First-principles data

formula  symmetry  case  theory  remark  result  experiment
AgVGe  P4/nmm  -  SevenNet-l3i5 (machine-learned potential)  -  bulk elastic modulus 113 GPa  -
gallium antimonide  -  under +2.4% shear between [001] and [110]  r2SCAN  without LO-TO splitting  highest phonon wavenumber at q = 0 (without LO–TO splitting) 226 cm⁻¹  unstrained GaSb (zinc blende, F-43m): highest zone-centre phonon 225.6 cm⁻¹ (Raman scattering)
Ti$_6$Ga$_2$N  I4/mmm  -  PBEsol+DMFT  -  calculated energy gap 0.00 eV  -
SrGeF6  Fm-3m  -  HSE06  -  cell volume per atom 18.7 A^3/atom  -
BaSeI  Immm  in the BaTeI lattice  r2SCAN  without LO-TO splitting  highest phonon wavenumber at q = 0 (without LO–TO splitting) 280 cm⁻¹  -
ScAlF$_6$  Fm$\bar{3}$m  -  HSE06+BSE  -  binding energy E$_{bind}$ of the lowest momentum-direct exciton 3.094 eV; optical gap (lowest bright exciton) 6.877 eV; RI at 589 nm (incl. excitons) 1.476  -
Ra$_2$SrS$_3$  Immm  -  PBEsol  without LO-TO splitting  highest phonon wavenumber at q = 0 (without LO–TO splitting) 210 cm⁻¹  -
InGaSe$_2$Te  Cm  -2.25% biaxial strain in (001), no Poisson relaxation  r2SCAN+D3(BJ)  without LO-TO splitting  highest phonon wavenumber at q = 0 (without LO–TO splitting) 306 cm⁻¹  -
ordered Hf$_{0.5}$Zr$_{0.5}$O$_2$  Cmmm  ε$_{biax}$ = +1.5% in the (100) plane  PET-MAD-S 1.6 (machine-learned potential)  -  cell volume per atom 13.0 A^3/atom  -
Cs$_2$Pd$_2$PtSe$_4$  Fmmm  -  r2SCAN  -  maximum zone-centre vibrational frequency of the computational cell 239.4 cm⁻¹; ΔE$_{mix}$ vs. Fmmm Cs$_2$Pt$_3$Se$_4$ and Fmmm Cs$_2$Pd$_3$Se$_4$ -3.77 meV atom⁻¹  -
KAgSiF$_6$  P312  -  r2SCAN  -  calculated direct band gap 3.827 eV  -
ordered Hg$_{0.375}$Zn$_{0.625}$S$_{0.625}$Se$_{0.375}$  P3m1  ε$_{biax}$ = +1.2% in the (0001) plane  SCAN0  -  calculated direct band gap 1.596 eV  -
Al$_5$NP$_3$As  R3m  -  optB88-vdW  doubtful: the gap is so narrow that the bands may be crossed or inverted  calculated direct band gap 0.059 eV  -
AlIn$_2$P$_3$  P6$_3$22  -  HSE06  -  calculated energy gap 0.00 eV  -
NbIr  P4/mmm  -1% uniaxial strain along [100]  PBEsol  without LO-TO splitting  highest phonon wavenumber at q = 0 (without LO–TO splitting) 212 cm⁻¹  -
Fe5Ni  P4/mmm  -  HISS  not the ground state; doubtful: the run may have ended in a false, metastable or unconverged electronic or spin state; without LO-TO splitting  highest phonon wavenumber at q = 0 (without LO–TO splitting) 283 cm⁻¹  -
RbHI2  C2/c  -  rVV10  -  cell volume per atom 40.1 A^3/atom  -
Ca$_2$RhZn$_3$  R$\bar{3}$m  -  SG4  -  N(E) within ~0.2 eV of E$_F$ 0.627 states/eV per atom  -
ordered Cd$_{0.5}$Hg$_{0.5}$Se$_{0.5}$Te$_{0.5}$  R3m  +3% biaxial strain in (0001), no Poisson relaxation  Stillinger-Weber (force field)  without LO-TO splitting  highest phonon wavenumber at q = 0 (without LO–TO splitting) 226 cm⁻¹  -
KAg2Cl3  Immm  -  GAM  -  lowest Γ-point phonon frequency excluding acoustic modes (imaginary reported as negative) -53.47 cm⁻¹; ⟨ε$_∞$⟩ 3.115; orientationally averaged refractive index in the long-wavelength limit 1.765  -
Zr4FeNi  I422  -  WC  -  N(E) within ~0.4 eV of E$_F$ 1.153 states/eV per atom  -
Sr$_2$CaAu  Amm2  -  PBEsol  without LO-TO splitting  highest phonon wavenumber at q = 0 (without LO–TO splitting) 157 cm⁻¹  -
BaCa$_2$Br$_6$  P$\bar{3}$1m  +2.4% axial strain in the [0001] direction  LDA  -  calculated energy gap 4.60 eV  -
MnO  Cmc21  -3% biaxial strain in the (001) plane, other dimensions held  HSE06  -  calculated energy gap 1.92 eV  unstrained MnO (manganosite, Fm-3m): band gap 3.6 eV
Ca$_3$Al$_2$GaSi$_2$TaO$_{14}$  C2  -  SevenNet-0 (machine-learned potential)  -  cell volume per atom 12.5 A^3/atom  -
ordered AlAs$_{0.875}$Sb$_{0.125}$  P$\bar{4}$m2  -  PBEsol  doubtful  static dielectric constant κ 11.9  -
barium metaphosphate  P$\bar{3}$1m  -  PET-MAD-S 1.6 (machine-learned potential)  -  G$_{VRH}$ 99.48 GPa; Young's modulus (Voigt–Reuss–Hill average) 243.4 GPa; C$_{11}$ 367.0 GPa; C$_{12}$ 89.94 GPa; C$_{13}$ 51.03 GPa; C$_{33}$ 239.5 GPa  -
TiCd$_2$Sn  P4/mmm  -  r2SCAN-L  -  formation energy from the elements -0.02 eV/atom  -
Cr$_2$Ta$_2$C$_3$  C2/m  -  PBEsol  -  bulk elastic modulus 269 GPa  -
Pt2B  P63/mmc  -  PBEsol  -  N(E) within ~0.2 eV of E$_F$ 0.580 states/eV per atom; free-carrier plasma energy averaged over all directions 6.056 eV; ab-plane unscreened plasma frequency 6.309 eV; c-axis Drude plasma frequency 5.514 eV; bulk resistivity × MFP, directional mean 7.933 10⁻¹⁶ Ω m²; in-plane ρ$_0$ × λ (⊥ c) 7.272 10⁻¹⁶ Ω m²  -
LaPd$_4$Zn  Cmmm  ε$_{biax}$ = -1.5% in the (100) plane  PET-OMat-S (machine-learned potential)  -  lowest Γ-point phonon frequency excluding acoustic modes (imaginary reported as negative) 53.98 cm⁻¹  -
W$_2$IrNi  P4/mmm  -  r2SCAN  -  Debye temperature from elastic wave velocities 389.1 K  -